Calculated properties

Ag4 Ba4 Si2 Te9 [Pbam] / r²SCAN+rVV10 with independent particles and HSE06's gap, at long wavelengths / Δn(ω→0) in the IPA: 0.090 / n(0) (IPA): 2.94
Ga5P3Se3 [Pmm2] / Boltzmann equation in r²SCAN+rVV10 / wave-like tunneling fraction of the lattice thermal conductivity at 300 K from the Boltzmann transport equation with r2SCAN: 0.68 % / κ<sub>L</sub> anisotropy (max/min) at 300 K from the r²SCAN phonon BTE: 2.11 / lattice thermal conductivity along the least conductive direction at 300 K (BTE, r2SCAN): 8.31 W/m·K / average relative linewidth ⟨Γ/ω⟩ at 300 K from the r2SCAN phonon Boltzmann equation: 0.73 % / average lattice thermal conductivity at 300 K from the Boltzmann transport equation with r2SCAN: 11.96 W/m·K / average κ<sub>lat</sub> (r2SCAN+vdW, 300 K, grain size 20 nm): 3.091 W/m·K
ilmenite-type lithium metaarsenate / r²SCAN+rVV10 / aa component of the lattice thermal conductivity tensor at 300 K (BTE with r2SCAN force constants): 29.26 W/m·K / component of the lattice thermal conductivity tensor along b at 300 K (DFT-r2SCAN, BTE): 29.26 W/m·K / lattice thermal conductivity along [001] at 300 K obtained by solving the BTE with r2SCAN force constants: 8.15 W/m·K / r2SCAN BTE mean free path Λ<sub>50</sub> at 50% thermal conductivity accumulation at 300 K: 55.8 nm / direction-averaged phonon thermal conductivity of the isotopically pure crystal at 300 K from the Boltzmann transport equation with r2SCAN: 22.34 W/m·K / proportion of heat-carrying phonon scattering due to four-phonon interactions in an r2SCAN BTE calculation at 300 K: 6.3 %
Ag2HgSnTeSe3 [Cm] / hybrid DFT (HSE06) / calculated band-gap energy: 0.28 eV
Zr<sub>2</sub>Ga<sub>3</sub> intermetallic [Fdd2], (100) facet / r²SCAN+rVV10 / surface energy σ: 1.88 J m-2
1T-zirconium(IV) telluride [P-3m1] / r²SCAN+rVV10 / middle principal plasma frequency normalised by the highest: 1 / flat-surface absorptance averaged over the solar spectrum: 57 % / T<sub>vis</sub> (daylight, 200 nm thick film): 0.00 % / −ε′/ε″ (555 nm): 0.00 / reflectance at 555 nm: 36 % / difference in reflectivity between polarization directions at a wavelength of 555 nm: 12 points
Tb<sub>3</sub>Ag<sub>3</sub>Ga<sub>8</sub> intermetallic [Immm] / DFT (r2SCAN) / λ⟨ω²⟩ (r2SCAN): 54 meV² / logarithmic average phonon frequency ω<sub>log</sub> in r2SCAN: 12.1 meV
MgCdTeS [P3m1] / derived from AMSET without the carriers' screening of phonons (r²SCAN's bands fitted to HSE06's, with spin-orbit coupling), and from the phonons' Boltzmann equation (r²SCAN+rVV10) / peak p-type ZT at 900 K with the lattice thermal conductivity scaled from 300 K: 0.275
cation-ordered wurtzite Zn<sub>3</sub>WN<sub>4</sub> / an optimally tuned hybrid with spin-orbit coupling / calculated band-gap energy: 3.87 eV [measured: band gap = 4.0 eV (powder, diffuse reflectance)]
In1 Sb1 Se1 [Pm] / DFT (r2SCAN) / optical dielectric constant calculated with r2SCAN: 7.17
magnesium scandium oxide MgSc<sub>2</sub>O<sub>4</sub> [Cmce] / hybrid DFT (HSE06) / calculated band-gap energy: 5.22 eV
ErMgAg [P-62m] / DFT (r2SCAN) / atomic volume: 22.8 A^3/atom
palladium indium telluride Pd<sub>8</sub>InTe<sub>2</sub> [C2/m] / DFT (r2SCAN) / atomic volume: 17.1 A^3/atom
scandium hafnium nitride Sc<sub>5</sub>HfN<sub>5</sub> [C2/m] / DFT (r2SCAN) / atomic volume: 12.5 A^3/atom
K1 N1 O3 Si2 [P6<sub>3</sub>22] / DFT (r2SCAN) / bulk modulus B<sub>0</sub>: 80 GPa
As1 Br1 Ca2 [R-3m], temperature: 900, bands: hse06, carriers: holes, doping: 19 / strained cells' levels (r²SCAN, without spin-orbit coupling) / hole deformation potential: 2.1 eV